Calculated properties

Q: What does r²SCAN give for ordered AgAl0.5Ga0.5STe (#1)?
A: The mean interatomic distance between gallium and its 2 nearest neighbouring atoms is 2.323 Å.

Task: estimate the HSE06 result for BaO6RhSb (#149).
Answer: calculated energy gap 1.56 eV

Q: What does r²SCAN+rVV10 give for Al2CuNi3Ti2 (#115)?
A: The mean atomic volume is 12.6 Å3/atom.

Q: What does optB88-vdW give for GaAsSSe3 (P1) (on the lattice of InAsSSe3)?
A: The calculated energy gap is 0.71 eV.

Q: What does PET-OMat-S (machine-learned potential) give for NiRuScSn (#216)?
A: The formation energy per atom is -0.46 eV atom⁻¹.

Q: What does HSE06+BSE give for CaMg3O4 (#65)?
A: The refractive index at 589 nm including excitonic effects is 1.889.

Task: estimate the PBEsol result for argyrodite ClLi6O5P.
Answer: frequency of the lowest Γ-point optical mode (negative values denote imaginary frequencies) -91.21 1/cm, mean clamped-ion dielectric constant 2.759, n∞ (orientational average) 1.661 and birefringence (ne − no) 0.000

Q: What does PBEsol give for B2Ni (#59)?
A: The density ρ is 5.708 g/cm³, the average nearest-neighbour interatomic distance is 1.844 Å, the a is 2.640 Å, the unit-cell edge length b is 4.725 Å, the unit-cell edge length c is 3.746 Å and the average distance from the Ni site to its 8 nearest neighbors is 2.097 Å.

Q: What does r²SCAN give for Au5SrZn (#119) (remark: doubtful)?
A: The DOS within ~0.2 eV of EF is 0.353 states/eV per atom.

Task: estimate the rVV10 result for BiGe2NbO6 (#146).
Answer: orientationally averaged effective hole mass (harmonic average) 1.084 m₀, Voigt–Reuss–Hill shear modulus 21.01 GPa, VRH-averaged elastic modulus E 54.38 GPa, elastic constant C11 145.6 GPa and elastic constant C12 72.03 GPa

Q: What does PET-OMat-S (machine-learned potential) give for zinc blende MgSe (#216)?
A: The mean atomic volume is 27.0 Å3/atom.

Task: estimate the PET-MAD-S 1.6 (machine-learned potential) result for LaAu4In2 (I4/mmm).
Answer: mean atomic volume 21.1 Å3/atom

Q: What does PBEsol give for CCdN2 (#122) (-1.5% biaxial strain in the (100) plane)?
A: The frequency of the lowest Γ-point optical mode (negative values denote imaginary frequencies) is 27.95 1/cm.

Task: estimate the SOGGA result for Pt3Ti2 (#12).
Answer: formation energy per atom -0.91 eV atom⁻¹

Q: What does RPA@r²SCAN give for NaAuO2 (C2/m)?
A: The formation energy per atom is -0.85 eV atom⁻¹.

Q: What does LDA (VWN) give for L12 AlNi3?
A: The total magnetic moment per atom is 0.08 μB/atom.
In the lab, it shows a saturation moment per atom of 0.0563 μB (magnetization measurement).

Q: What does PET-OMAD-S (machine-learned potential) give for CdPb4SSe4 (I-4m2)?
A: The formation energy per atom is -0.33 eV atom⁻¹.

Q: What does rMS-RPBEl give for Cu2Ga2ScY (#164) (at 3 GPa)?
A: The DOS within ~0.2 eV of EF is 0.435 states/eV per atom.

Q: What does r²SCAN+D3(BJ) give for Ba2H2Se (#139)?
A: The formation energy per atom is -1.33 eV atom⁻¹.

Q: What does PBEsol give for As2BaSr2 (#164)?
A: The static εr is 16.7.

Task: estimate the CHGNet 0.3.0 (machine-learned potential) result for O2Pb (#87) (-3% uniaxial strain along [110]) (remark: without LO-TO splitting).
Answer: highest phonon wavenumber at q = 0 (without LO–TO splitting) 551 1/cm
When unstrained O2Pb (P42/mnm) is measured, the highest zone-centre phonon is 653 cm⁻¹ (Raman).

Task: estimate the HSE06 result for La3AlO (Pm-3m).
Answer: DOS within ~0.2 eV of EF 0.453 states/eV per atom

Task: estimate the WC result for Pt5W (#189).
Answer: calculated energy gap 0.00 eV

Q: What does HSE06 give for Zn3WN4 (I-42m) (-3% biaxial strain in the (100) plane, other dimensions held)?
A: The calculated energy gap is 3.34 eV.
As measured, unstrained Zn3WN4 (Pmn21) has a band gap of 4.0 eV (powder, diffuse reflectance).